When MgGa2SnAs4 [I-4] is calculated with r2SCAN+rVV10, the net moment is 0.0 μB per atom. We ran r2SCAN meta-GGA on VCo [Pm-3m] and found that its net moment is 1.0 μB per atom. We ran r2SCAN+rVV10 on Dy3Sb2Te [Immm] (remark: 4f levels left out) and found that its calculated band gap is 0.0 eV. When Lu2MgS4 thiospinel is calculated with r2SCAN meta-GGA, the shear modulus is 29 GPa and the Young's modulus is 76 GPa. When a neutral O vacancy in Cd2CoTeO6 [P21/c] is calculated with r2SCAN+U, the change of the net moment by a vacancy is 0.00 μB. When RuCu48Sn15 [Fmm2] is calculated with r2SCAN meta-GGA, the energy of formation is 0.1 eV per atom. We ran r2SCAN meta-GGA on the (001) surface of Tl2Zr3Se6 [C2/m] and found that its work function is 2.7 eV. We ran the study of a defect in HSE06 (in r2SCAN's lattice) on an interstitial Ni atom in MgHgZn2S4 [I-42m] and found that its defect's donor level by HSE06, below the conduction-band bottom is 0.63 eV and its defect's deepest level by HSE06, from the nearer band edge is 0.96 eV. When La2Ir2Cu [Immm] is calculated with r2SCAN meta-GGA, the energy of formation is -0.6 eV per atom. When the (112) Zr2Co2Zn surface [Immm] is calculated with RPBE, the adsorption energy of N by RPBE is -1.21 eV. We ran HSE06 hybrid DFT on CuAlTe2 [I-42d] and found that its volume is 28 Å³ per atom. When the (210) Ni2InO4 surface [Fd-3m] is calculated with r2SCAN meta-GGA, the surface energy is 1.4 J/m². We ran r2SCAN meta-GGA on the (10-10) Sc2Cu17 surface [R-3m] and found that its surface energy is 1.6 J/m². When GdRhIn2 [Cmcm] is calculated with r2SCAN meta-GGA, the volume is 22 Å³ per atom. When ScZr2N [P6_3/mmc] is calculated with DFT (PBEsol), the shear modulus is 63 GPa and the Young's modulus is 160 GPa. We ran the study of a defect (r2SCAN, against HSE06's band edges) on an O-site vacancy in Tl4V2O7 [P-3m1] and found that its mid-gap formation energy of an O vacancy at the oxygen-poor limit is 0.79 eV. We ran r2SCAN meta-GGA on Zn5TeSe4 [I-4m2] and found that its shear modulus is 29 GPa and its Young's modulus is 75 GPa. When the (110) NiIr2 surface [Immm] (without spin polarization) is calculated with r2SCAN meta-GGA, the work function is 5.4 eV. When Ca7Zn24GeO32 [P1] is calculated with MS2, the density is 4.88 g/cm³ and the states at Fermi level is 0.03 per eV per atom. We ran r2SCAN+DMFT at 600 K with a fixed double counting on Th6MnTl2 [P-62m] (double counting: fixed, kelvin: 600) and found that its magnetic ions' share of the states at the poorer edge of the gap by DMFT, taken as 0 if there is no gap or a wide band sets it is 0.00 %. We ran HSE06 hybrid DFT on MgTi2O2(PO4)2 [P21/c] and found that its calculated band gap is 5.1 eV. In the lab, it shows a band gap of 3.37 eV (powder, diffuse reflectance). When YMg4Pd2 [P4_2/mnm] is calculated with r2SCAN meta-GGA, the net moment is 0.0 μB per atom. We ran HSE06 hybrid DFT on orthorhombic perovskite CdSnO3 and found that its calculated least direct gap is 2.61 eV, its calculated band gap with spin-orbit coupling is 2.61 eV, its density is 7.68 g/cm³ and its energy above competing phases is 28 meV/atom. When it is measured, the band gap is 3.0 eV (powder), the optical gap is 3.0 eV (at an unstated temperature) and the density is 7.615 g/cm³ (perovskite type, X-ray cell volume). When an interstitial Co atom in SnGeO4 [Cmmm] is calculated with r2SCAN, against HSE06's band edges, the defect's deepest level, from the nearer band edge is 1.11 eV. We ran r2SCAN+rVV10 on a neutral Se-site vacancy in Bi2Sn2Se5 [P-3m1] (Se-rich conditions) and found that its defect formation energy is 1.9 eV. When the (0001) surface of MnCo2Ga4 [R-3m] is calculated with r2SCAN meta-GGA (remark: on (0001), next to Ga), the energy of NH3's fragments side by side in r2SCAN is -0.38 eV. When Y2O2(O2) [C2/m] is calculated with r2SCAN+U ΔSCF, scaled to measurement, the estimated energy of Ce³⁺'s lowest 4f-5d absorption is 2.93 eV. We ran r2SCAN+rVV10 on BiCuPtS3 [P212121] and found that its net moment is 0.0 μB per atom. We ran HSE06 hybrid DFT on BaZn(SeO3)2 [P2_1/c] and found that its calculated band gap is 5.4 eV. As measured, BaZn(SeO3)2 (phase not stated) has an optical gap of 3.8 eV (monoclinic). When the (201) surface of Ni4CuZn3 [P4/mmm] (slab: large) is calculated with r2SCAN meta-GGA, the adsorption energy of H by r2SCAN is -0.818 eV, the adsorption energy of CO by r2SCAN is -2.11 eV and the adsorption energy of H less that of CO by r2SCAN is 1.30 eV. We ran r2SCAN meta-GGA on Li4La3Au4 [Immm] and found that its energy of formation is -0.6 eV per atom. When GeSeS [P2_1/c] is calculated with HSE06+D3, the energy of formation is -0.3 eV per atom.